Simulation summary

crystal & space group & system & experiment & functional & remark & cell volume per atom [Å3/atom] \\
\hline
TiCdN2 & R-3m, no. 166 & - & - & r2SCAN+SOC & - & 11 \\
TiScMg & I4mm, no. 107 & - & - & HSEsol & - & 21 \\
Ca2Ba2SiGeO8 & Pm, no. 6 & - & - & DFT-r2SCAN & - & 16 \\
Mg2Ca2Se3S & Amm2, no. 38 & - & - & SevenNet-0+D3(BJ) (machine-learned potential) & - & 24 \\
Sn2GePb5 & P3m1, no. 156 & - & - & DFT-PBEsol & - & 37 \\
LiSi2Sb3 & Imm2, no. 44 & - & - & r2SCAN+SOC & - & 28 \\
Sr6As3P & Cm, no. 8 & - & - & DFT-HSE06 & doubtful: it relaxed to a cell whose proportions differ from the given one's by over 8% & 33 \\
VW3Si2C6 & P3m1, no. 156 & at 10 GPa & - & PET-MAD-S 1.6 (machine-learned potential) & - & 11 \\
NiCoGeSi & Pmc2_1, no. 26 & - & - & DFT-HSE06 & - & 12 \\
Ru3TaGe2 & P4/mmm, no. 123 & - & - & DFT-r2SCAN & - & 14 \\
Ba2TlTaO6 & Fm-3m & - & - & LAK & - & 15 \\
Al3NSb2 & I-4m2, no. 119 & - & - & DFT-PBEsol & - & 21 \\
In2RhY & Cmcm, no. 63 & - & - & DFT-r2SCAN & - & 22 \\
Co4PdPt3 & I4/mmm & - & - & PET-OMat-S (machine-learned potential) & - & 13 \\
MgZr3Au2NiAl2 & Amm2 & - & - & PET-OMat-S (machine-learned potential) & - & 18 \\
tricalcium tungstate & C2/m, no. 12 & - & Ca3WO6 (P21/c): volume = 12.91 Å³/atom (diffraction) & OFR2 & - & 13 \\
BiAuO2 & P2_1/m, no. 11 & - & - & MACE-MPA-0 (machine-learned potential) & - & 18 \\
SnZnHf4O2 & P-6m2, no. 187 & - & - & vdW-DF3-opt2 & - & 16 \\
Sn2TaTi3 & P-3m1, no. 164 & - & - & DFT-PBEsol & - & 18 \\
HgSe & P42/mnm & - & HgSe (F-43m): volume = 28.15 Å³/atom (diffraction) & DFT (LDA) & - & 30 \\
Au3Ti & P4/mmm, no. 123 & - & - & DFT (LDA) & - & 16 \\
Sn3Si2 & Imm2, no. 44 & -0.5% uniaxial strain along [010] & - & DFT-PBEsol & - & 28 \\
AuMoZr2 & Fm-3m, no. 225 & - & - & PBEsol+SOC & - & 18 \\
Al3Ir4Mo & P4/mmm, no. 123 & - & - & DFT-PBEsol & - & 14 \\